Simulation summary

compound & space group & case & theory & result & lab value \\
\hline
CaC2-I & - & - & DFT-r2SCAN & average volume per atom 16.0 Å^3/atom & CaC2 (P-1): volume 16.32 Å³/atom (diffraction) \\
PtZrGe & F-43m, no. 216 & - & DFT-PBE & directional harmonic mean hole mass ⟨1/m_h*⟩⁻¹ 0.387 m_e & - \\
Al2InAs3 & I-4m2, no. 119 & - & DFT-PBEsol & density 4.440 g/cm3; nearest-neighbor distance averaged over all atoms 2.493 Å; cell parameter a 4.112 Å; c-axis lattice parameter 17.41 Å; average nearest-neighbor distance at the 4-coordinate In site 2.605 Å & - \\
ordered Sc0.5Al0.5N & P3m1, no. 156 & +2.4% biaxial strain in the (0001) plane & PBEsol on HSE06 bands + spin-orbit coupling & one-third of the trace of the electron mobility tensor at 300 K 251.7 cm²/Vs; directionally averaged electron mobility in the plane of the applied strain at T = 300 K 316.3 cm²/Vs; cross-plane electron mobility (normal to the strained plane, 300 K) 122.4 cm²/Vs; isotropically averaged hole mobility (T = 300 K) 19.85 cm²/Vs; mean in-plane hole mobility at 300 K (plane of strain) 9.897 cm²/Vs; out-of-plane hole mobility at 300 K (normal to the strain plane) 39.76 cm²/Vs & - \\
B2 AlCo & - & - & optB88-vdW & average volume per atom 11.4 Å^3/atom & - \\
SiGeO4 & I41md & - & PET-OMAD-S (machine-learned potential) & isotropic aggregate V_S 5.481 km/s; Debye temperature derived from elastic moduli 882.2 K & - \\
TiTaC2 & P4/mmm, no. 123 & - & DFT-PBEsol & density 10.01 g/cm3; nearest-neighbor distance averaged over all atoms 2.179 Å; average distance between Ta and its 6 nearest neighbours 2.189 Å; average distance between Ti and its 6 nearest neighbours 2.189 Å & - \\
fluorite-type SnO2 & Fm-3m, no. 225 & - & rev-vdW-DF2 & average volume per atom 11.7 Å^3/atom & SnO2 (P42/mnm): volume 11.91 Å³/atom (diffraction) \\